Simulation summary

SrB2O2S2 (Pbcn, #60); r²SCAN; enthalpy of formation: -2.01 eV/atom
CdZn3O4(010) (Pmn21, #31); r²SCAN; E_surf: 0.99 J m⁻²
WMoSe4 (Ama2, #40); r2SCAN+rVV10; interlayer sliding barrier: 0.21 meV Å⁻²; interlayer sliding barrier (at the harder gap if there are two): 0.21 meV Å⁻²
Li2SnI4 (R-3m, #166); r2SCAN+rVV10; volume: 35.9 A^3/atom
K5Tl3O (Immm), (100) surface; r2SCAN+rVV10; E_surf: 0.28 J m⁻²
Rb5H4 (P-3m1); r2SCAN+rVV10; density: 2.54 g/cm^3; cohesive energy: 1.70 eV/atom; total DOS at the Fermi energy: 0.094 per eV per atom
LiSrCaMg2AlN4(22-1) (P2/m, #10); r²SCAN; E_surf: 0.90 J m⁻²
ThBe13 (Fm-3c, #226); r²SCAN; volume: 9.9 A^3/atom [experiment: volume 10.03 Å³/atom (diffraction)]
NaV8S10 (Pm, #6); HSE06; calculated band gap: 0.00 eV
Cu3Sb(11-20) (P63/mmc, #194); r2SCAN+rVV10; workfunction: 4.64 eV
Rb3YF6 (Ia-3, #206); r2SCAN+rVV10; density: 3.47 g/cm^3; ΔE vs. competing phases: 60 meV per atom; cohesive energy: 4.77 eV/atom
TiSeS (P21/m, #11); r2SCAN+rVV10; density: 4.17 g/cm^3; cohesive energy: 4.97 eV/atom; total DOS at the Fermi energy: 0.08 per eV per atom
Mg15BeO16 (Cm, #8); r2SCAN0; volume: 9.0 A^3/atom
Ag4Zn7Al4GeTe16 (P-4, #81); HSEsol; calculated E_g^SOC: 0.93 eV; density: 5.50 g/cm^3; ΔE vs. competing phases: 36 meV per atom
IrPt3Pb4 (P21/m); r²SCAN; enthalpy of formation: -0.19 eV/atom
In4Bi3Te (P4mm, #99); r2SCAN+rVV10; modulus of rigidity: 16 GPa; elastic modulus (E): 40 GPa